MACE-MPA-0 (machine-learned potential) run on TiMo3N4 (P-6m2), -0.8% uniaxial strain along [11-20] finished: volume per atom = 9.9 Å³ per atom
LDA+U run on HfWO5 (I4mm) (remark: doubtful) finished: harmonic average of the effective mass of holes over crystal directions = 1.575 m₀
BKS (force field) run on SiO2 (P6222), under 6 GPa pressure finished: volume per atom = 13.4 Å³ per atom [experimental value: SiO2 (P6222) at ambient pressure: volume 13.23 Å³/atom (diffraction)]
Tersoff (force field) run on wurtzite GaAs, under uniaxial strain of +1.2% in the [0001] direction finished: lowest zone-centre optic mode frequency (negative when imaginary) = 93.18 cm^-1
DFT-PBE run on Pd2EuGe2 (P4/nmm) finished: volume per atom = 19.6 Å³ per atom
DFT-PBE run on Ga2InN3 (I-4m2) finished: bulk modulus B = 150 GPa
PBE0@PBE run on WTe2, 2D sheet, isotropic in-plane strain of -0.8% finished: computed band-gap energy = 2.35 eV
SevenNet-0 (machine-learned potential) run on Fe3SO6 (R3), at 10 GPa finished: volume per atom = 10.9 Å³ per atom
DFT-PBE run on NbW2TiSi4 (Pmm2) finished: electronic DOS in a window of about ±0.2 eV centered on the Fermi energy = 0.462 states/eV per atom
PBE+D3(BJ) run on TiReSe4 (P-6m2), at 1.5 GPa finished: magnetization M = 0.07 μB per atom
DFT-PBEsol run on MgHfNb2 (Pmm2), at 8 GPa finished: volume per atom = 18.0 Å³ per atom
DFT-PBE run on ordered CuTe0.5Se0.5 (P-6m2), biaxial ε∥ = -1%, (0001) plane finished: lowest zone-centre optic mode frequency (negative when imaginary) = 83.84 cm^-1
DFT-PBE run on VCdAgO4 (Pnma), uniaxially strained by -3.6% along [001], zero transverse strain finished: average nearest-neighbor distance = 1.885 Å, shortest O–neighbor distance in the first coordination shell = 1.704 Å, maximum distance from O to its first-shell neighbors = 1.782 Å
DFT-PBEsol run on AlGaInAs3 (Imm2) finished: ρ = 4.926 g/cc, average nearest-neighbor distance = 2.491 Å, cell length a = 4.101 Å, unit cell dimension b = 4.108 Å, cell parameter along the c axis = 17.46 Å, average As-site bond length (4 nearest neighbors) = 2.517 Å
DFT-r2SCAN run on GaCrZn2O5 (P63/mmc) finished: largest local magnetic moment (spin contribution) = 2.990 μ_B
SCAN run on IrO2 (P42/mnm), +1.5% biaxial strain in the (001) plane finished: electronic DOS in a window of about ±0.2 eV centered on the Fermi energy = 0.489 states/eV per atom, strain energy Es = 6.529 meV per atom, mean in-plane stress (negative in compression) = 6.927 GPa